Calculations on MoBiF6 (R-3) with r²SCAN yield an a of 5.318 angstrom, a c lattice constant of 15.60 angstrom, a crystal density of 5.463 g/cm³ and an average nearest-neighbor distance of 2.085 angstrom.
Calculations on orthorhombic ordered InTe0.5S0.5 (#46) (biaxially strained by +1.2% in the (001) plane) with r²SCAN yield an a of 6.933 angstrom, a lattice parameter b of 8.480 angstrom, a c lattice constant of 8.240 angstrom, a crystal density of 5.338 g/cm³, an average nearest-neighbor distance of 2.822 angstrom and a smallest first-neighbour distance of indium of 2.504 angstrom.
With r²SCAN, we obtain for Au3Ag6In2 (C2/m) an a of 9.091 angstrom, a lattice parameter b of 4.250 angstrom, a c lattice constant of 10.74 angstrom, a crystal density of 12.27 g/cm³, an average nearest-neighbor distance of 2.885 angstrom and a β angle of the conventional unit cell of 106.7 °.
With GGA-PBEsol, we obtain for a free-standing 2D crystal of Ga4TeSeS2 (uniaxial ε = -1.5% along the shortest lattice translation) an a of 3.698 angstrom, a lattice parameter b of 6.481 angstrom, an average nearest-neighbor distance of 2.402 angstrom, a height difference Δz between the highest and lowest atoms of 5.057 angstrom, a smallest first-neighbour distance of tellurium of 2.605 angstrom and a distance from tellurium to the furthest atom in its first coordination sphere of 2.628 angstrom.
Calculations on orthorhombic CsO2Cl (#63) (biaxially strained by +3% in the (100) plane) with HSE yield an a of 6.442 angstrom, a lattice parameter b of 7.116 angstrom, a c lattice constant of 8.737 angstrom, a crystal density of 3.323 g/cm³, an average nearest-neighbor distance of 1.961 angstrom and a smallest first-neighbour distance of cesium of 3.186 angstrom.
With HSE06+D3, we obtain for orthorhombic hafnium selenide HfSe3 (#63) (biaxially strained by -0.5% in the (010) plane) an a of 5.338 angstrom, a lattice parameter b of 19.36 angstrom, a c lattice constant of 3.692 angstrom, a crystal density of 7.232 g/cm³, an average nearest-neighbor distance of 2.519 angstrom and a smallest first-neighbour distance of hafnium of 2.694 angstrom.
In the lab, NpFe2 (Fd-3m) shows a = 7.14 Å (C15 Laves (MgCu2 type)). With GGA-PBEsol, we obtain for NpFe2 (Fd-3m) an a of 6.801 angstrom, a crystal density of 14.73 g/cm³ and an average nearest-neighbor distance of 2.543 angstrom.
Calculations on ZrTiPd2Si4 (Pm) with r²SCAN yield an a of 4.845 angstrom, a lattice parameter b of 3.709 angstrom, a c lattice constant of 6.972 angstrom, a crystal density of 6.153 g/cm³, an average nearest-neighbor distance of 2.473 angstrom and a β angle of the conventional unit cell of 90.27 °.
Experiment gives FeIr3 (Pm-3m) a = 3.792 Å (chengdeite) and a density of 19.3 g/cm³ (chengdeite, X-ray density). With r²SCAN, we obtain for cubic FeIr3 intermetallic (#221) an a of 3.817 angstrom, a crystal density of 18.89 g/cm³ and an average nearest-neighbor distance of 2.699 angstrom.
With r²SCAN+rVV10, we obtain for orthorhombic CO2 (#60) (remark: doubtful) an a of 4.732 angstrom and a lattice parameter b of 6.174 angstrom.
Calculations on Ag2SnSbSe4 (P2/m) with r²SCAN yield an a of 6.960 angstrom, a lattice parameter b of 4.055 angstrom, a c lattice constant of 7.050 angstrom, a crystal density of 6.846 g/cm³, an average nearest-neighbor distance of 2.846 angstrom and a β angle of the conventional unit cell of 109.7 °.
Calculations on tetragonal aluminum lead tantalum oxide AlPb2TaO6 (#87) (at 6 GPa) with HSE yield an a of 5.488 angstrom, a c lattice constant of 7.762 angstrom, a crystal density of 10.21 g/cm³, an average nearest-neighbor distance of 2.080 angstrom and a mean Al-site bond distance (CN = 6) of 1.906 angstrom.
With r²SCAN, we obtain for rhombohedral sodium indium bismuth bromide Na2InBiBr6 (#146) an a of 7.539 angstrom, a c lattice constant of 20.60 angstrom, a crystal density of 4.173 g/cm³ and an average nearest-neighbor distance of 2.928 angstrom.
With HSE, we obtain for vacancy-ordered double perovskite Rb2SeBr6 an a of 10.74 angstrom, a crystal density of 3.905 g/cm³, an average nearest-neighbor distance of 2.839 angstrom, a smallest first-neighbour distance of rubidium of 3.801 angstrom and a distance from rubidium to the furthest atom in its first coordination sphere of 3.801 angstrom.
In the lab, unstrained TiO2 (anatase, I41/amd) shows a = 3.784, c = 9.515 Å and a density of 3.84 g/cm³ (specific gravity). Calculations on anatase TiO2 (#141) (biaxially strained by +1% in the (001) plane) with GGA-PBEsol yield an a of 3.811 angstrom, a c lattice constant of 9.423 angstrom, a crystal density of 3.876 g/cm³, an average nearest-neighbor distance of 1.944 angstrom, a smallest first-neighbour distance of titanium of 1.944 angstrom and a distance from titanium to the furthest atom in its first coordination sphere of 1.974 angstrom.
Experiment gives Bi4Ta2O11 (phase not stated) a density of 9.306 g/cm³ (from XRD lattice parameters). With r²SCAN, we obtain for Bi4Ta2O11 (P-1) an a of 6.614 angstrom, a lattice parameter b of 7.678 angstrom, a c lattice constant of 9.933 angstrom, a crystal density of 9.216 g/cm³ and an average nearest-neighbor distance of 2.048 angstrom.
With r²SCAN, we obtain for GaAl6NAs6 (Cm) (-1.2% uniaxial strain along [100]) an a of 16.52 angstrom, a lattice parameter b of 3.906 angstrom, a c lattice constant of 9.501 angstrom, a crystal density of 4.031 g/cm³, an average nearest-neighbor distance of 2.296 angstrom and a smallest first-neighbour distance of nitrogen of 1.919 angstrom.
Measurements on unstrained Mn5Si3 (P63/mcm) find a = 6.897, c = 4.808 Å (diffraction). Measurements on unstrained Mn5Si3 (hexagonal, P63/mcm) find a density of 6.02 g/cm³ (theoretical density). Calculations on hexagonal manganese silicide Mn5Si3 (#193) (biaxially strained by +0.5% in the (0001) plane) with r²SCAN yield an a of 6.711 angstrom, a c lattice constant of 4.516 angstrom, a crystal density of 6.768 g/cm³, an average nearest-neighbor distance of 2.292 angstrom, a smallest first-neighbour distance of manganese of 2.258 angstrom and a distance from manganese to the furthest atom in its first coordination sphere of 2.844 angstrom.
With HSE, we obtain for tetragonal MnKCsCl4Br2 (#119) an a of 7.374 angstrom, a c lattice constant of 10.22 angstrom, a crystal density of 3.160 g/cm³ and an average nearest-neighbor distance of 2.629 angstrom.
Calculations on trigonal ruthenium iridium oxide Ru2IrO6 (#164) with r²SCAN yield an a of 3.445 angstrom, a c lattice constant of 8.261 angstrom, a crystal density of 9.588 g/cm³, an average nearest-neighbor distance of 2.070 angstrom, a smallest first-neighbour distance of ruthenium of 2.068 angstrom and a distance from ruthenium to the furthest atom in its first coordination sphere of 2.110 angstrom.
Calculations on tetragonal Ti4AgAl5 intermetallic (#123) (+1.6% strain applied along the [001] axis) with r²SCAN yield an a of 2.823 angstrom, a c lattice constant of 20.30 angstrom, a crystal density of 4.459 g/cm³, an average nearest-neighbor distance of 2.816 angstrom, a smallest first-neighbour distance of silver of 2.823 angstrom and a distance from silver to the furthest atom in its first coordination sphere of 2.858 angstrom.
Calculations on tetragonal Cu4Zn5 intermetallic (#139) with r²SCAN yield an a of 8.150 angstrom, a c lattice constant of 3.439 angstrom, a crystal density of 8.449 g/cm³ and an average nearest-neighbor distance of 2.556 angstrom.
With r²SCAN, we obtain for Zr3Pd2Ni2Bi2Sb2 (Pm) an a of 7.090 angstrom, a lattice parameter b of 4.240 angstrom, a c lattice constant of 7.651 angstrom, a crystal density of 9.139 g/cm³, an average nearest-neighbor distance of 2.663 angstrom and a β angle of the conventional unit cell of 91.75 °.
With r²SCAN, we obtain for tetragonal VGeO4 (#109) an a of 6.234 angstrom, a c lattice constant of 5.897 angstrom, a crystal density of 5.437 g/cm³ and an average nearest-neighbor distance of 1.879 angstrom.